At the PBE level, Pb2HfTiO6 (space group P4/mmm) shows an average volume per atom of 13.5 A^3/atom. At the PBEsol level, Pb2Si3C3Sn2 (space group R3m) (at 4 GPa) shows an average volume per atom of 17.7 A^3/atom. At the PBEsol level, Sr2ZrSnO6 (space group P4/mmm) shows an average volume per atom of 13.8 A^3/atom. At the SevenNet-0 (machine-learned potential) level, ordered CsO3I0.5Br0.5 (space group Cm, no. 8) (-2% biaxial strain in the (001) plane) shows an average volume per atom of 21.4 A^3/atom. When BaF2 (Fm-3m) is measured, the volume is 19.86 Å³/atom (diffraction). According to vdW-DF-C09, cubic BaF2 (space group Fm-3m) has an average volume per atom of 19.0 A^3/atom. At the PBE level, RbScNb2O6 (space group I-42m) shows an average volume per atom of 12.6 A^3/atom. When unstrained SiC (R3m) is measured, the volume is 10.35 Å³/atom (diffraction). At the GFN1-xTB (tight binding) level, 4H-SiC (+1% biaxial strain in the (11-20) plane) shows an average volume per atom of 11.5 A^3/atom. In the lab, unstrained GaN (P63mc) shows a volume of 11.52 Å³/atom (diffraction). According to PBEsol, wurtzite GaN (space group P63mc) (+1.5% biaxial strain in the (11-20) plane) has an average volume per atom of 11.6 A^3/atom. Experiment gives Na2O (Fm-3m) a volume of 14.25 Å³/atom (diffraction). At the r²SCAN level, antifluorite Na2O shows an average volume per atom of 14.0 A^3/atom. At the CHGNet 0.3.0 (machine-learned potential) level, NaGdGa6 (space group P4/mmm, no. 123) (-4.5% biaxial strain in the (110) plane) shows an average volume per atom of 19.2 A^3/atom. Experiment gives LiC (Immm) a volume of 11.99 Å³/atom (diffraction). According to CHGNet 0.3.0 (machine-learned potential), LiC (space group Immm) has an average volume per atom of 12.6 A^3/atom. In experiments on CrN (Fm-3m), the volume is 8.92 Å³/atom (diffraction). At the revTPSS level, rock-salt CrN (remark: not the ground state; doubtful) shows an average volume per atom of 9.0 A^3/atom. According to PET-OMat-S (machine-learned potential), Sr2CrVO6 (space group P4/mmm, no. 123) (P4/mmm order with 67% unlike pairs) has an average volume per atom of 11.9 A^3/atom. At the WC level, ordered Hf0.75Ti0.25O2 (space group P2/m, no. 10) (at 3 GPa) shows an average volume per atom of 11.7 A^3/atom. According to PBEsol, LaBi2FeO6 (space group R3) (at 5 GPa) has an average volume per atom of 13.9 A^3/atom. According to GFN1-xTB (tight binding), HfTi3O8 (space group Cmmm) has an average volume per atom of 9.7 A^3/atom. As measured, unstrained LaCo5 (P6/mmm) has a volume of 14.96 Å³/atom (diffraction). At the PBEsol level, CaCu5-type LaCo5 (+0.8% biaxial strain in the (11-20) plane) shows an average volume per atom of 13.8 A^3/atom. According to PBE, MgNd2Ni2 (space group P4/mbm, no. 127) has an average volume per atom of 21.8 A^3/atom. Experiment gives Sn (Fd-3m) a volume of 34.19 Å³/atom (diffraction). According to rSCAN, alpha-Sn (space group Fd-3m, no. 227) has an average volume per atom of 35.4 A^3/atom. According to r²SCAN, HfNb2N3 (space group P2/m) has an average volume per atom of 11.0 A^3/atom. When unstrained Y2O3 (Ia-3) is measured, the volume is 14.90 Å³/atom (295 K, diffraction). According to CHGNet 0.3.0 (machine-learned potential), A-type Y2O3 (-2% biaxial strain in the (10-10) plane) has an average volume per atom of 13.7 A^3/atom. At the PET-OMat-S (machine-learned potential) level, Ag5CuSn2 (space group Pm) (+3% biaxial strain in the (001) plane) shows an average volume per atom of 19.1 A^3/atom. Measurements on CO2 (Pa-3) at ambient pressure find a volume of 14.82 Å³/atom (150 K, diffraction). According to LDA, CO2 (space group P6222, no. 180) (at 3 GPa) has an average volume per atom of 7.8 A^3/atom. According to EAM (force field), Fe9Pt2Pd (space group P4/mmm) (+4.5% biaxial strain in the (100) plane) has an average volume per atom of 11.7 A^3/atom. According to PET-OMat-S (machine-learned potential), TiAlN2 (space group P3m1, no. 156) has an average volume per atom of 11.5 A^3/atom. At the PBEsol level, HfTaN2 (space group P-6m2, no. 187) (at 2 GPa) shows an average volume per atom of 10.8 A^3/atom. When BAs (F-43m) is measured, the volume is 13.63 Å³/atom (diffraction). According to rev-vdW-DF2, cubic BAs (space group F-43m) has an average volume per atom of 13.9 A^3/atom. Experiment gives Sb2Se3 (Pnma) a volume of 27.09 Å³/atom (diffraction). At the vdW-DF-cx level, rhombohedral Sb2Se3 (space group R-3m, no. 166) shows an average volume per atom of 27.2 A^3/atom. According to PW91, Ni2AlAs (space group Pmc21, no. 26) has an average volume per atom of 13.7 A^3/atom. Experimentally, unstrained PbGeO3 (R-3) has a volume of 17.08 Å³/atom (293 K, diffraction). According to LDA, PbGeO3 (space group Cm, no. 8) (+2% uniaxial strain along [100]) has an average volume per atom of 14.5 A^3/atom. According to PBEsol, BaPb3Al2Nb2O12 (space group I4mm, no. 107) has an average volume per atom of 12.3 A^3/atom. At the PBEsol level, Ba2ZrPbO6 (space group Fm-3m, no. 225) shows an average volume per atom of 15.1 A^3/atom.